compound & space group & system & functional & remark & mean atomic volume [A^3/atom] & experimental value \\
\hline
Li2TaNbO6 & R-3, No. 148 & (11-20) plane strained biaxially by -1.5% & PET-MAD-S 1.6 (machine-learned potential) & - & 10 & - \\
zinc-blende WN & - & - & r2SCAN+SOC & - & 12 & WN (P-6m2): volume 10.23 Å³/atom (diffraction) \\
GeSi2N4 & P21/m, No. 11 & - & SevenNet-l3i5 (machine-learned potential) & - & 11 & - \\
Zn2SSe & Cm, No. 8 & - & Stillinger-Weber (force field) & - & 21 & - \\
VSnS2Se2 & P3m1, No. 156 & (0001) plane strained biaxially by -0.8% & DFT-LDA & - & 20 & - \\
bronze-phase TiO2 & - & (010) plane strained biaxially by +2.4% & optB88-vdW & - & 12 & unstrained TiO2 (P42/mnm): volume 10.39 Å³/atom (300 K, diffraction) \\
Al2PAs & R3m, No. 160 & - & PW91 & - & 22 & - \\
tetragonal SrTiO3 & I4/mcm & +1.5% biaxial strain in the (001) plane & GGA-PBEsol & - & 12 & unstrained SrTiO3 (I4/mcm): volume 11.84 Å³/atom (diffraction) \\
BaSrAl7Ge & P4mm, No. 99 & - & GGA-PBE & - & 23 & - \\
Mn2CdZnO4 & P4/mmm, No. 123 & - & SevenNet-l3i5 (machine-learned potential) & not the ground state & 12 & - \\
AuTe2I & Pmma, No. 51 & (010) plane strained biaxially by -3% & GGA-PBEsol & - & 29 & unstrained AuTe2I (Pmma): volume 30.24 Å³/atom (diffraction) \\
VMo3Ge4Si4 & Imm2 & - & SevenNet-0 (machine-learned potential) & - & 14 & - \\